{"formula": "tetragonal Al2PAs", "sg": "P-4m2", "case": "+2.4% [001] uniaxial strain", "xc": "r2SCANh", "theoretical energy band gap [eV]": 1.95}
{"formula": "tetragonal Cu2SnSiP4", "sg": "I-4", "xc": "HSE06", "theoretical energy band gap [eV]": 0.00}
{"formula": "tetragonal Tl2PtBr4Cl2", "sg": "I4/mmm", "xc": "evGW0@r2SCAN", "theoretical energy band gap [eV]": 3.23}
{"formula": "triclinic Al5Ge3", "sg": "P1", "case": "using the Si5Ge3 cell parameters", "xc": "HSE06", "theoretical energy band gap [eV]": 0.00}
{"formula": "Sr2SnSe3", "sg": "P-3m1", "xc": "HSE12s", "theoretical energy band gap [eV]": 1.91}
{"formula": "orthorhombic Nb2Pd", "sg": "Fmmm", "case": "biaxially strained by +1% in the (100) plane", "xc": "HSE12s", "theoretical energy band gap [eV]": 0.00}
{"formula": "orthorhombic Y2AgGe", "sg": "Amm2", "xc": "PBEsol", "theoretical energy band gap [eV]": 0.00}
{"formula": "Ca3Cd2Cu2As4", "sg": "P-3m1", "case": "-2.25% biaxial strain in the (11-20) plane, other dimensions held", "xc": "HISS", "theoretical energy band gap [eV]": 1.09}
{"formula": "monoclinic Pt3GeSi2", "sg": "Cm", "case": "using the Pt3PdSi2 cell parameters", "xc": "HSE06", "theoretical energy band gap [eV]": 0.00}
{"formula": "tetragonal NaCd2AlSe4", "sg": "I-4", "case": "2 GPa", "xc": "evGW0@r2SCAN", "theoretical energy band gap [eV]": 3.00}
{"formula": "orthorhombic BaO4IBr", "sg": "Aea2", "xc": "r2SCAN+D3(BJ)-ATM", "theoretical energy band gap [eV]": 1.64}
{"formula": "hexagonal NbFeIr6", "sg": "P-6m2", "xc": "HSE06", "remark": "not the ground state", "theoretical energy band gap [eV]": 0.00}
{"formula": "cubic TiNb2Mo", "sg": "F-43m", "xc": "r2SCAN", "theoretical energy band gap [eV]": 0.00}
{"formula": "rhombohedral TaW4", "sg": "R-3m", "xc": "HISS", "theoretical energy band gap [eV]": 0.00}
{"formula": "rhombohedral Ba2SSe", "sg": "R-3m", "case": "using the Pb2SSe cell parameters", "xc": "HISS+SOC", "theoretical energy band gap [eV]": 2.47}
{"formula": "trigonal Pt4S3Se5", "sg": "P3m1", "case": "(0001) in-plane biaxial strain of +3%, no out-of-plane cell relaxation", "xc": "r2SCAN+D3(BJ)", "remark": "doubtful: the gap is so narrow that the bands may be crossed or inverted", "theoretical energy band gap [eV]": 0.08}
{"formula": "cubic MnFe2In", "sg": "Fm-3m", "xc": "v2-sregTM", "theoretical energy band gap [eV]": 0.00}
{"formula": "cubic Hf2VPt", "sg": "Fm-3m", "xc": "AM05+SOC", "theoretical energy band gap [eV]": 0.00}
{"formula": "HfVN2", "sg": "P-6", "case": "on the lattice of NbVN2", "xc": "r2SCAN", "theoretical energy band gap [eV]": 0.00}
{"formula": "MgLaNi2Ga2", "sg": "C2/m", "xc": "PBEsol", "theoretical energy band gap [eV]": 0.00}
{"formula": "cubic Cu3Ge", "sg": "Pm-3m", "xc": "HSE12s", "theoretical energy band gap [eV]": 0.00}
{"formula": "VWSe2Te2", "sg": "P-6m2", "xc": "PBEsol+DMFT", "theoretical energy band gap [eV]": 0.00}
{"formula": "monoclinic PdP2", "sg": "C2/c", "case": "-0.8% [001] uniaxial strain", "xc": "MGGAC", "theoretical energy band gap [eV]": 0.73, "experimental value": "unstrained PdP2 (C2/c): band gap 0.65 eV"}
{"formula": "inverse spinel Mg2TiO4", "sg": "Imma", "xc": "PBEsol", "theoretical energy band gap [eV]": 2.73}
{"formula": "trigonal Sc2S3", "sg": "P-3m1", "xc": "LDA", "theoretical energy band gap [eV]": 1.42, "experimental value": "Sc2S3 (Fddd): band gap 2.8 eV"}
{"formula": "tetragonal SrGaAlS4", "sg": "P4/nbm", "case": "using the SrGaAlSe4 cell parameters", "xc": "HSE06", "theoretical energy band gap [eV]": 3.54}
{"formula": "triclinic CuSeO3", "sg": "P-1", "case": "4 GPa", "xc": "PBEsol+SOC", "remark": "not the ground state; doubtful: the gap is so narrow that the bands may be crossed or inverted", "theoretical energy band gap [eV]": 0.02, "experimental value": "CuSeO3 (phase not stated) at ambient pressure: band gap 3.9 eV"}
{"formula": "tetragonal Zr3SiO8", "sg": "I-42m", "xc": "HSE06", "theoretical energy band gap [eV]": 5.68}
{"formula": "MnSb2O6", "sg": "P-31m", "xc": "HISS", "theoretical energy band gap [eV]": 3.95, "experimental value": "MnSb2O6 (P321): band gap 1.78 eV (nanostructure, photoacoustic spectroscopy)"}
{"formula": "tetragonal Ga5As4Sb", "sg": "I-4m2", "case": "using the Al5As4Sb cell parameters", "xc": "HSE06", "theoretical energy band gap [eV]": 0.91}
{"formula": "trigonal Mg2Y3Sn", "sg": "P-3m1", "xc": "LDA (VWN)+SOC", "theoretical energy band gap [eV]": 0.00}
{"formula": "orthorhombic Y3SbSe2", "sg": "Immm", "xc": "HSEsol", "theoretical energy band gap [eV]": 0.00}